First-principles data

| compound | symmetry | case | experiment | theory | enthalpy of formation [eV atom⁻¹] |
|---|---|---|---|---|---|
| UB | C2/m, No. 12 | - | - | PBE | -0.39 |
| Mo6HgSe8 | R-3, No. 148 | - | - | r2SCAN | -0.55 |
| Au3Mn | I4/mmm, No. 139 | - | - | PBE | -0.06 |
| ZnSrLi2N2 | R-3m, No. 166 | - | - | r2SCAN | -0.51 |
| Mn6MgGe6 | P6/mmm, No. 191 | - | - | PBE | -0.14 |
| PbI2O6 | C2/c, No. 15 | - | PbI2O6 (phase not stated): formation enthalpy = -118.4 kcal/mol, or -0.5705 eV/atom (298 K) | PBE | -0.54 |
| Fe3Ge2Sb | P6/mmm, No. 191 | - | - | r2SCAN | 0.06 |
| hexagonal Gd2O2S | P-3m1 | - | formation enthalpy = -1744 kJ/mol (powder, average of compiled experimental values) | r2SCAN | -3.42 |
| WMo2Si6 | Fmmm | no spin | - | r2SCAN | -0.42 |
| AgVI3 | R-3 | - | - | r2SCAN+rVV10 | -0.59 |
| NbCa2O4 | Cmmm, No. 65 | - | - | r2SCAN | -3.00 |
| Ba2Bi2O5 | P21/c | - | - | PBE | -1.91 |
| BaCsF3 | R3c, No. 161 | - | - | r2SCAN0 | -3.66 |
| TiPtO4 | Imma, No. 74 | - | - | r2SCAN | -1.80 |
| Lu3O3BrCl2 | Pmmn, No. 59 | - | - | PBE | -2.92 |
| Ni4Gd4Si7 | Cmcm, No. 63 | - | - | r2SCAN | -0.83 |
| Fe2Sr3O5Br2 | I4/mmm, No. 139 | - | - | r2SCAN+U+rVV10 | -2.46 |
| Sc2TiFe3Si3 | Ima2 | - | - | PBE | -0.67 |
| Bi2Si2O7 | C2 | - | - | r2SCAN | -2.18 |
| BaSrNb2O6 | Fm-3m | - | - | r2SCAN | -3.10 |
| Tl3FeCl5 | I4/mcm | - | - | r2SCAN | -1.16 |
| RbCaHfF7 | Cmcm | - | - | r2SCAN | -3.98 |
| LiCl | P6_3mc, No. 186 | - | LiCl (Fm-3m): formation enthalpy = -408.5 kJ/mol (compiled standard enthalpy) | r2SCAN | -2.07 |
| CdBiTlTe3 | Cmcm, No. 63 | - | - | r2SCAN+rVV10 | -0.37 |